formula	space group	case	method	remark	result	experiment
Al₂BaCaHg₂	No. 164	-	HSE	-	formation energy -0.43 eV per atom	-
KLiSe₄TaTl	No. 23	-	PET-OMAD-S+D3(BJ) (machine-learned potential)	-	volume 24.7 Å³ per atom	-
KNaRbSe₄Ta	No. 82	-	HSE	doubtful: it includes the strain energy of another functional's geometry	energy of mixing from RbNa2TaSe4 and RbK2TaSe4 in the I-42m structure -2.939 meV/atom	-
BiBr₃I₃Na₂Tl	No. 1	-	GGA-PBEsol	doubtful	mean electron effective mass 0.89 electron masses	-
hexagonal FeGe	-	-3% (101̄0) biaxial strain	MACE-MPA-0 (machine-learned potential)	-	volume 13.6 Å³ per atom	unstrained FeGe (P213): volume 12.89 Å³/atom (diffraction)
O₃Te	No. 182	-	HSE	doubtful: it includes the strain energy of another functional's geometry	formation energy -0.77 eV per atom	O3Te (R-3c): formation enthalpy -348 kJ/mol (298 K)
MnRuPdAl	F-43m	on the lattice of MnRuNiAl	r²SCAN	-	density of states within about 0.2 eV of the Fermi level 0.403 states/eV per atom; mean Fermi velocity 2.369 10⁵ m/s; spin polarisation near the Fermi level 79.28 %; largest spin moment on one atom 3.620 μB	-
CdNaP	No. 194	-	r2SCAN50	-	theoretical smallest direct gap 3.332 eV	-